Simulation summary

Crystal & Symmetry & Case & Theory & Result & experiment \\
\hline
CuInP2Se6 & P-31c & - & PBE+D3(BJ) & cell parameter a 6.353 Å; unit cell dimension c 12.96 Å; density ρ 5.237 g cm⁻³; average nearest-neighbor distance 2.313 Å; mean layer spacing 6.478 Å & a = 6.39, c = 13.34 Å \\
RuPt & P-6m2 & - & r²SCAN & cell volume per atom 14.5 A^3/atom & - \\
Cu2Ru (001) surface & I4/mmm & 11.6 Å slab & GGA-PBEsol & N(E) within ~0.2 eV of E_F 0.956 states/eV per atom & - \\
F2Mg & Imma & neutral vacant fluorine site (2-fold site), calculated in a cell of 24 atoms & LDA & net spin magnetic moment per cell 1 μB; largest local magnetic moment (spin contribution) 0.063 μB & - \\
Fe2PbRu (110) surface & Fm-3m & 6.5 Å slab & GGA-PBEsol & average nearest-neighbor distance 2.604 Å; slab thickness between the outermost nuclei 5.365 Å; smallest interatomic separation 2.528 Å & - \\
I3LiO8 & P-4 & - & GGA-PBE & C11 27.99 GPa; C12 26.29 GPa; C13 10.54 GPa; C33 34.74 GPa; C44 9.05 GPa; highest zone-center phonon frequency of the computed cell 775.6 1/cm & - \\
Ag & - & (001)-oriented slab, ~8 Å thick & GGA-PBEsol & cell parameter a 2.865 Å; average nearest-neighbor distance 2.842 Å; distance between the outermost atomic planes 6.027 Å & - \\
As4GaIn3 & Amm2 & - & MACE-MPA-0+D3(BJ) (machine-learned potential) & θ_D from elastic constants 221.7 K & - \\
Mo4Ta & - & (0001)-oriented slab, ~14 Å thick ({111} of the parent cubic lattice), outermost Mo replaced by Re & r²SCAN & work function Φ 4.51 eV & - \\
Al4As5Ga & I-4 & - & MACE-MPA-0+D3(BJ) (machine-learned potential) & incompressibility 87 GPa & - \\
Al3AsP2 (100) surface & Pmn2_1 & 3.9 Å slab & PET-OMAD-S (machine-learned potential) & surface formation energy 0.78 J/m^2 & - \\
Mo3S6TaTe2 & P-6m2 & - & PBE+D3(BJ) & cell parameter a 3.262 Å; unit cell dimension c 24.93 Å & - \\